DFT results

According to r2SCAN meta-GGA, the tin silicide SnSi7 (Amm2) has a lattice constant a of 3.939 Å, a lattice constant b of 7.903 Å and a lattice constant c of 11.17 Å.
At the PET-OMAD-S (machine-learned potential) level, Hg2Zn8SeS5Te4 (R3m) shows an elastic constant C44 of 19.86 GPa and a highest zone-centre vibration of the computed cell of 328.1 cm⁻¹.
According to DFT (PBEsol), SiSn (F-43m) has a computed band gap of 0.46 eV.
According to PET-MAD-S 1.6 (machine-learned potential), the tantalum titanium carbide TaTi4C5 (R-3m) has an elastic constant C44 of 190.4 GPa and a Poisson's ratio (Hill average) of 0.209.
According to DFT (PBEsol), Cs4BrCl3 (Im-3m) has a formation energy of -1.98 eV per atom.
Measurements on CuInSe2 (I-42d) find a shear modulus of 21.81 GPa (polycrystal, 295 K, from pulse-echo speeds of sound). Measurements on CuInSe2 (chalcopyrite, I-42d) find a Young's modulus of 68.8 GPa (ultrasound). At the PET-MAD-S 1.6 (machine-learned potential) level, copper indium diselenide (R3m) shows a shear modulus (Hill average) of 19.61 GPa, a Young's modulus (Hill average) of 52.59 GPa, an elastic constant C11 of 95.73 GPa, an elastic constant C12 of 45.40 GPa, an elastic constant C13 of 29.86 GPa and an elastic constant C33 of 94.95 GPa.
According to DFT (PBE), a (001) slab of hafnium titanium silicide HfTiSi4 (P2/c) (6.1 Å thick film) has a density of states within about 0.2 eV of the Fermi level of 0.677 states/eV per atom.
According to rVV10, a sheet of MoSeTe (Pnma) (1 ML) has an electron affinity of 3.93 eV.
According to DFT (PBE), BAs (I-4m2) (under -0.8% of biaxial strain in the (001) plane) has a lattice constant a of 3.381 Å and a lattice constant c of 4.831 Å.
According to PET-OMat-S (machine-learned potential), substitutional Mo on the Hf site (MoHf) in hafnium titanium nitride HfTiN2 (P4/mmm) (1 in every 8 substituted) has a substitution energy of 2.83 eV.
At the DFT (PBEsol) level, a (001) slab of tantalum tungsten silicide Ta2WSi6 (C222) (19.6 Å thick film) shows a density of states within about 0.2 eV of the Fermi level of 0.496 states/eV per atom.
At the rigid-ion Morse (force field) level, a (100) slab of SnGeO4 (Pmn2_1) (4.6 Å thick film) shows a surface energy of 2.55 J/m².
According to HSE06 hybrid DFT, AuScSSe (P3m1) has a computed smallest direct gap of 0.672 eV.
Experimentally, ZnTe (F-43m) has an ionisation energy of 5.79 eV. According to DFT (PBEsol), a (10-10) slab of zinc telluride (P6_422) (13.5 Å thick film) has an ionization energy of 4.90 eV.
At the DFT (PBE) level, a neutral Cu vacancy (VCu) in L11 PtCu (cell size N_atoms = 32) (remark: doubtful) shows a density of states within about 0.4 eV of the Fermi level of 0.578 states/eV per atom.
According to PBEsol+D3(BJ), a sheet of 1T-SnSSe (3L) (remark: doubtful) has an ionization energy of 5.61 eV.
According to DFT (PBEsol), W3MoO12 (P4) has a computed widest gap near the Fermi level of 0.662 eV and a computed gap between filled and empty levels of 0.662 eV.
At the PET-OMat-S (machine-learned potential) level, a (11-20) slab of intermetallic MoRu (P-6m2) (8.3 Å thick film) shows a surface energy of 2.56 J/m².
At the AM05 level, tetrapalladium sulfide (P-42_1c) shows a density of states within about 0.4 eV of the Fermi level of 0.611 states/eV per atom.
According to DFT (PBE), the (10-11) surface of Sn4As3 (R-3m) (7.0 Å film) has a surface energy of 0.45 J/m².
Experiment gives CaO (Fm-3m) a mean surface energy of 1.31 J/m² (heat of solution). According to PBE+D4, a (001) slab of calcium oxide (14.2 Å thick film) (remark: doubtful: it includes the strain energy of another functional's geometry) has a surface energy of 0.76 J/m².
At the WC level, a (10-10) slab of SrMg2 Laves phase (5.6 Å thick film) (remark: doubtful: it includes the strain energy of another functional's geometry) shows a surface energy of 0.61 J/m².
At the DFT (PBEsol) level, a neutral Sn vacancy (VSn) (site 2 of 2) in magnesium cadmium tin oxide MgCdSn2O6 (R3) (40-atom simulation cell, with respect to the elemental phases) shows a formation energy of 10.92 eV.
According to PET-OMAD-S (machine-learned potential), Li2TaSbN4 (C2/m) has a formation energy of -0.55 eV per atom.
At the DFT (PBE) level, the gallium aluminum indium oxide Ga2AlInO6 (Cm) shows a hole mass (harmonic mean over directions) of 3.323 m_e and an energy of mixing from GaAlO3 and GaInO3 in the Cm structure of -16.99 meV/atom.
At the MACE-MPA-0+D3(BJ) (machine-learned potential) level, a neutral Se vacancy (VSe) (3-fold site) in Sc2Se2Te (R3m) (in-plane strain: -1% biaxial, plane: (0001), cell size: 35 atoms, μ_i = μ_i(pure element)) shows a formation energy of 3.27 eV.
At the DFT (PBE) level, a neutral Mn-on-Co antisite (MnCo) (12-fold site) in manganese cobalt boride Mn2Co21B6 (Fm-3m) (cell size N_atoms = 29) shows a density of states within about 0.4 eV of the Fermi level of 1.192 states/eV per atom, a spin polarisation near the Fermi level of -27.30 %, a net spin moment of the cell of 29.18 μB and a largest spin moment on one atom of 3.020 μB.
At the HSE06 hybrid DFT level, the potassium zinc cadmium oxide K4Zn3CdO6 (P1) (remark: doubtful: it includes the strain energy of another functional's geometry) shows an energy of mixing from K2Cd2O3 and K2Zn2O3 in the P21/c structure of 3.006 meV/atom.
According to DFT (PBE), a neutral Ta-on-Lu antisite (TaLu) (site 1 of 2) in lutetium tantalum niobium oxide Lu2TaNbO8 (P2) (cell size N_atoms = 24) has a net spin moment of the cell of 2 μB.
At the r2SCAN meta-GGA level, Ge3Si (P6_3mc) shows a computed band gap of 0.39 eV.
At the DFT (PBEsol) level, a neutral Bi-on-Te antisite in a sheet of Bi2Te2Se (under -1% of biaxial strain in its plane, 35-atom cell) (remark: doubtful) shows a work function of 5.25 eV.
According to r2SCAN meta-GGA, the (11-20) surface of CdSnAs2 (R-3m) (6.0 Å film) has a work function of 4.59 eV.